## NiFe in C2/m
GGA-PBE results
total magnetic moment per atom: 1.58 μ_B/atom
expt.: NiFe (alloy, Fm-3m): saturation moment per atom = 1.64 μB (magnetic induction)

## GeSi₂N₄ in Pm, monoclinic, neutral N vacancy defect (Vac_N) (site 1 of 8), relative to the pure elements, supercell of 28 atoms
GGA-PBEsol results
remark: doubtful
E_form: 4.17 eV

## WSSe in R3m, rhombohedral, sheet, layer number N = 1
PBE+D3(BJ) results
remark: doubtful
electron affinity: 3.22 eV

## Sb₂STe₂ in R3m, rhombohedral
PBE+D3 results
directional harmonic mean hole mass ⟨1/mh*⟩⁻¹: 0.150 m_e

## PtCuAl4 in P4/mmm, (101) surface, 10.1 Å film
r²SCAN results
remark: doubtful: it includes the strain energy of another functional's geometry
surface energy γ: 1.35 J m⁻²

## La2ScTiO6 in I4/m
GGA-PBE results
mass density: 6.025 g cm⁻³
mean NN distance: 2.115 Å
lattice parameter a: 5.622 Å
length of lattice vector c: 8.139 Å
avg. distance from Ti to its 6 NNs: 2.010 Å
avg. distance from Sc to its 6 NNs: 2.086 Å

## Ti₂Mo₂CN in I-4m2, tetragonal, (100) surface plane, 6.3 Å thick film
LDA results
electronic density of states near the Fermi level (within about 0.2 eV): 0.844 states/eV per atom

## SnSi7 in Fmm2
PET-MAD-S 1.6 (machine-learned potential) results
volume: 21.7 A^3/atom

## ordered BiSb₃Se₂.₅S₀.₅Te₃ in Pm, monoclinic
LDA results
calculated Eg: 0.18 eV

## rock-salt RbCl in Fm-3m, neutral Rb interstitial, 32-atom cell, Rb-rich
AM05 results
remark: doubtful: it includes the strain energy of another functional's geometry
E_form: 2.88 eV

## Mn2FeNi in P4/mmm
MEAM (force field) results
stiffness matrix element C11: 146.6 GPa
stiffness matrix element C12: 171.9 GPa
stiffness matrix element C13: 138.2 GPa
stiffness matrix element C33: 193.1 GPa
stiffness matrix element C44: 100.7 GPa

## α-silicon nitride in P31c, trigonal, C on the N site (C_N) (site 2 of 4), substituted fraction x = 1/16
HSE results
calculated maximum gap around the Fermi energy: 3.786 eV
calculated HOMO-LUMO energy gap ΔEHL: 0.000 eV
expt.: undoped Si3N4 (P31c): optical gap = 5.6 eV (powder, diffuse reflectance edge)

## Zn2Ti3O8 in R-3m, (0001) surface, 14.1 Å film
LDA results
remark: doubtful: it includes the strain energy of another functional's geometry
surface energy γ: 0.43 J m⁻²

## PtP2SnSe6 in C2
LDA results
calculated smallest valence-to-conduction band gap at the same k-point: 0.693 eV

## RuNiSi₂ in P2₁, monoclinic, Au on the Ni site (Au_Ni), biaxial ε∥ = -2% on (001), doping level 1/8
GGA-PBEsol results
lattice parameter a: 4.467 Å
b-axis lattice constant: 4.510 Å
length of lattice vector c: 4.719 Å
doped-site bond distance d_avg, averaged over the 13 nearest neighbours: 2.676 Å
relative variation of the volume per atom: 1.420 %

## tetragonal chromium monoboride in I4₁/amd, tetragonal
GGA-PBEsol results
volume: 8.1 A^3/atom
expt.: CrB (Cmcm): volume = 8.50 Å³/atom (diffraction)

## PtNiGeSi in P2₁, monoclinic, (100) surface plane, 4.9 Å thick film
GGA-PBEsol results
electronic density of states near the Fermi level (within about 0.2 eV): 0.356 states/eV per atom

## AlAs, (110) film, about 10 Å thick, with Sb for the outermost As
BLYP+D3(BJ) results
calculated Eg: 0.52 eV

## CoSi₂ (cobalt disilicide) in I4/mmm, tetragonal, neutral C interstitial defect (Cᵢ), 24-atom supercell at -1.2% equibiaxial strain parallel to (001), Si-rich growth conditions
GGA-PBE results
E_form: 3.41 eV

## CuZnSSe in P3m1, (11-20) surface, 5.7 Å film
PET-OMat-S (machine-learned potential) results
surface energy γ: 0.42 J m⁻²

## ordered Mg₂Ge₀.₅Si₀.₅O₄ in P3m1, trigonal, neutral O vacancy defect (Vac_O) (site 3 of 4), relative to the pure elements, supercell of 28 atoms
GGA-PBEsol results
E_form: 4.13 eV

## BiSb₃Se₂Te₄, neutral Sb-on-Se antisite (Sb_Se) (next to 1 Bi and 5 Sb) in a sheet, calculated in a cell of 20 atoms
revPBE results
remark: doubtful
cell spin magnetic moment: 0.333 Bohr magnetons
maximum local spin moment: 0.119 Bohr magnetons

## ordered TiSi₀.₅Ge₀.₅ in Pmmm, orthorhombic, Ga on the Si site (Ga_Si), substituted fraction x = 1/8
GGA-PBEsol results
electronic density of states near the Fermi level (within about 0.4 eV): 0.631 states/eV per atom

## PdAs₂ (palladium diarsenide) in Pa-3, cubic, Se on the As site (Se_As), substituted fraction x = 1/16
r²SCAN results
electronic density of states near the Fermi level (within about 0.4 eV): 0.231 states/eV per atom